crystal & space group & experiment & functional & result \\
\hline
olivine lithium iron arsenate & Pnma, #62 & - & MACE-MPA-0 (machine-learned potential) & shear modulus (VRH average) 30.81 GPa; VRH Young's modulus 82.24 GPa \\
NbSiC2 & P63mc & - & PET-OMAD-S (machine-learned potential) & shear modulus (VRH average) 76.49 GPa; VRH Young's modulus 202.8 GPa; elastic modulus C11 327.3 GPa; elastic modulus C12 116.3 GPa; elastic modulus C13 118.0 GPa; elastic modulus C33 392.9 GPa \\
FeCoNi & Amm2 & FeCoNi (alloy, Fm-3m): Young's modulus 174 GPa (isotropic average from single-crystal sound velocities), Poisson's ratio 0.34 (isotropic average from single-crystal sound velocities); FeCoNi (fcc, Fm-3m): shear modulus 62.1 GPa & EAM (force field) & shear modulus (VRH average) 53.58 GPa; VRH Young's modulus 144.0 GPa; Voigt-Reuss-Hill Poisson ratio ν_VRH 0.344; longitudinal wave velocity of the polycrystalline aggregate 5.123 km/s; transverse wave speed cT in a polycrystalline solid 2.498 km/s; Debye temperature (elastic) 373.6 K \\
rhombohedral perovskite lanthanum aluminate & - & - & PBE & shear modulus (VRH average) 91.92 GPa; VRH Young's modulus 235.8 GPa; energy difference ΔE with respect to the I4/mcm phase -0.59 meV per atom \\